DFT (PBE) gives SiHfCN (space group #123) (remark: doubtful) a heat of formation of -0.23 eV atom⁻¹. DFT-LDA predicts that Ga2SeS (space group #156) has a heat of formation of -0.63 eV atom⁻¹. r2SCAN meta-GGA gives Na5LiS6 (space group Amm2) a heat of formation of -1.02 eV atom⁻¹. RPBE gives AlLuSe3 (space group #12) (remark: doubtful: it includes the strain energy of another functional's geometry) a heat of formation of -1.22 eV atom⁻¹. MACE-MPA-0 (machine-learned potential) predicts that hexagonal niobium diboride has a heat of formation of -0.74 eV atom⁻¹. Experiment gives NbB2 (P6/mmm) a formation enthalpy of -198 kJ/mol (298 K, calorimetry). PET-OMat-S (machine-learned potential) predicts that TiCo6Ge3Si3 (space group P-6m2) has a heat of formation of -0.45 eV atom⁻¹. DFT (PBEsol) gives GaIn2NAs2 (space group #156) a heat of formation of -0.06 eV atom⁻¹. PET-OMat-S (machine-learned potential) gives a sheet of WTaS3Se a heat of formation of -0.89 eV atom⁻¹. r2SCAN meta-GGA gives Zr3HfN4 (space group #164) (P-3m1 configuration, 12% heteroatomic pairs) a heat of formation of -1.95 eV atom⁻¹. DFT (PBE) gives CrLa2O6 (space group #121) a heat of formation of -2.82 eV atom⁻¹. SevenNet-l3i5+D3(BJ) (machine-learned potential) predicts that hafnium(IV) oxide (HfO2) (space group #137) has a heat of formation of -3.58 eV atom⁻¹. In experiments on HfO2 (phase not stated), the formation enthalpy is -271.5 kcal/mol (298 K). LAK gives PtTaTe4 (space group #10) (remark: doubtful: it includes the strain energy of another functional's geometry) a heat of formation of -0.17 eV atom⁻¹. MACE-MPA-0 (machine-learned potential) gives TaNb2CN2 (space group C2/m) a heat of formation of -0.84 eV atom⁻¹. DFT (PBE) predicts that beryllium monosulfide (BeS) (space group #194) has a heat of formation of -0.54 eV atom⁻¹. Experimentally, BeS (zincblende, F-43m) has a formation enthalpy of -56 kcal/mol (298.15 K, solution calorimetry). DFT (PBEsol) gives tantalum tetratelluride (TaTe4) (space group #124) a heat of formation of -0.26 eV atom⁻¹. DFT (PBEsol) gives SnHfS4 (space group #115) a heat of formation of -0.82 eV atom⁻¹. PET-OMat-S+D3(BJ) (machine-learned potential) predicts that Al4SeS3 (space group #156) has a heat of formation of -0.84 eV atom⁻¹. DFT-LDA gives Ta3Nb3Br16 (space group Cm) (remark: doubtful: it includes the strain energy of another functional's geometry) a heat of formation of -1.26 eV atom⁻¹. MACE-MPA-0 (machine-learned potential) gives BiLi2AsO6 (space group #146) a heat of formation of -1.52 eV atom⁻¹. DFT (PBEsol) predicts that Ga2Al2PSb3 (space group Pm) has a heat of formation of -0.14 eV atom⁻¹. rVV10 gives Hf2S3Se (space group #156) a heat of formation of -1.61 eV atom⁻¹. r2SCAN meta-GGA predicts that Lu3Si2F (space group #115) (remark: doubtful: it includes the strain energy of another functional's geometry) has a heat of formation of -1.18 eV atom⁻¹. PBE+D3(BJ) predicts that Zn2SSe (space group #115) has a heat of formation of -0.75 eV atom⁻¹. LAK gives Al2Cu5Ag (space group #38) (remark: doubtful: it includes the strain energy of another functional's geometry) a heat of formation of -0.07 eV atom⁻¹. DFT (PBEsol) gives Sn2Co3PtSi2 (space group #6) a heat of formation of -0.29 eV atom⁻¹. r2SCAN+D3(BJ) gives MoZrS4 (space group #8) a heat of formation of -1.23 eV atom⁻¹. vdW-DF predicts that Pd2PSb2Cl (space group #4) has a heat of formation of -0.36 eV atom⁻¹. r2SCAN meta-GGA predicts that SnZn4SiO8 (space group #216) has a heat of formation of -1.89 eV atom⁻¹. PBE+U predicts that Ca2EuGe3O9 (space group #2) has a heat of formation of -2.73 eV atom⁻¹. DFT (PBE) gives AlCu2Co (space group #65) a heat of formation of -0.05 eV atom⁻¹. SevenNet-l3i5 (machine-learned potential) predicts that FeTa2Mn (space group #123) has a heat of formation of -0.24 eV atom⁻¹. r2SCAN meta-GGA predicts that Bi2Co2TiZr (space group #115) has a heat of formation of -0.34 eV atom⁻¹.